Q: What does GGA-PBE give for WO3 (tungsten trioxide) in Cmcm (+1.5% shear, axes [001] and [100])?
A: The lowest zone-center optical phonon frequency (negative if imaginary) is 68.70 cm^-1.

In experiments on PbZrO3 (Pbam) at ambient pressure, the volume is 14.25 Å³/atom (300 K, diffraction).
Task: estimate the GGA-PBEsol result for cubic lead zirconate (at 4 GPa).
Answer: average volume per atom 13.8 Å³ per atom

Task: estimate the GGA-PBE result for CCu3Hg in Pm-3m (-2.4% (001) biaxial strain) (remark: without LO-TO splitting).
Answer: top zone-centre optical mode 632 cm^-1

When unstrained Si (phase not stated) is measured, the smallest direct gap is 3.4 eV (4.2 K, at Γ point).
Q: What does GW (G₀W₀@LDA) give for hexagonal diamond Si in P63/mmc (-0.5% biaxial strain in the (10-10) plane)?
A: The computed minimum vertical band gap is 1.496 eV.

Task: estimate the GGA-PBE result for rock-salt zirconium nitride in Fm-3m (+2% strain applied along the [111] axis).
Answer: density of states within about 0.2 eV of the Fermi energy 0.335 states/eV per atom, mean carrier speed at the Fermi energy 9.987 10⁵ m/s, strain energy Es 4.851 meV/atom and uniaxial stress (+ tensile, − compressive) 6.152 GPa

Experimentally, unstrained SnSe2 (trigonal, P-3m1) has a band gap of 0.97 eV.
Q: What does r2SCAN+D3(BJ) give for SnSe2 (tin diselenide) in Ibam (+1.5% strain applied along the [100] axis)?
A: The computed E_gap is 1.61 eV.

Task: estimate the PET-OMAD-S (machine-learned potential) result for ordered Sc0.5Ga0.5N in Fd-3m.
Answer: average volume per atom 10.3 Å³ per atom

Q: What does PET-OMAD-S (machine-learned potential) give for Hf4ZrN5 in I4/m?
A: The formation energy from the elements is -1.95 eV/atom.

Q: What does GGA-PBE give for ordered TiSi0.5Ge0.5 in Pmmm (+3% (001) biaxial strain) (remark: doubtful)?
A: The strain energy Es is 15.74 meV/atom.

Q: What does GGA-PBE give for a two-dimensional structure of Ba2GeS4Sn?
A: The harmonic average of the effective mass of holes over crystal directions is 0.296 m_e.

Task: estimate the PET-MAD-S 1.6 (machine-learned potential) result for HfTiNbN3 in P3m1.
Answer: elastic stiffness c44 174.5 GPa, Hill-averaged Poisson ratio 0.266, longitudinal wave velocity of the polycrystalline aggregate 6.522 km/s, shear sound speed (polycrystalline) 3.681 km/s and θD from the mean sound velocity 553.2 K

Measurements on Ga4PAs3 (alloy, F-43m) find a band gap of 1.72 eV (film, photoluminescence).
Task: estimate the GW (G₀W₀@PBEsol) result for Ga4PAs3 in Amm2.
Answer: computed E_gap 1.15 eV

Q: What does HSE06@PBE give for KMgBiH6 in P3m1?
A: The computed E_gap is 3.39 eV.

Q: What does EAM (force field) give for Co9Ni2Pt in P4/mmm (+3% (001) biaxial strain)?
A: The strain energy Es is 7.245 meV/atom and the average in-plane stress (tensile positive) is 2.958 GPa.

Task: estimate the GGA-PBE result for a two-dimensional structure of ordered ZrSe1.5S0.5 (in-plane strain: +3%, biaxial) (remark: doubtful).
Answer: valence band maximum below the vacuum level 5.92 eV

Q: What does rev-vdW-DF2 give for SnW2MoS8 in P3m1 (-2% uniaxial strain along [11-20])?
A: The density of states within about 0.4 eV of the Fermi energy is 0.081 states/eV per atom.

Q: What does GGA-PBE give for Cr2HfN4W in P3m1 (-2% (0001) biaxial strain) (remark: doubtful)?
A: The density of states within about 0.4 eV of the Fermi energy is 0.496 states/eV per atom.

Q: What does MACE-MPA-0 (machine-learned potential) give for BIn2N7Sc4 in Imm2?
A: The lowest zone-center optical phonon frequency (negative if imaginary) is -571.0 cm^-1.

Task: estimate the GGA-PBE result for O6ReW in P4/mmm (-1.5% (110) biaxial strain).
Answer: average volume per atom 13.6 Å³ per atom

Task: estimate the PET-OMAD-S (machine-learned potential) result for Ga2InSb3 in P3m1.
Answer: lowest zone-center optical phonon frequency (negative if imaginary) 31.22 cm^-1

When unstrained TiO2 (P42/mnm) is measured, the volume is 10.38 Å³/atom (diffraction).
Q: What does GGA-PBEsol give for TiO2 (titanium dioxide) in P3221 (+0.8% (0001) biaxial strain)?
A: The average volume per atom is 19.8 Å³ per atom.

Q: What does r2SCAN meta-GGA give for ordered Hf0.5Ti0.5Si in Pmm2 (remark: doubtful: it includes the strain energy of another functional's geometry)?
A: The formation energy from the elements is -0.49 eV/atom.

Task: estimate the GGA-PBEsol result for InAlNAs in Pmm2.
Answer: average volume per atom 18.2 Å³ per atom

Q: What does GGA-PBE give for Ba2LaCu3O7 in Pmmm (+3% biaxial strain in the (001) plane)?
A: The longest Cu–neighbour distance in the first coordination sphere is 2.137 Å and the out-of-plane strain normal to (001) is -2.369 %.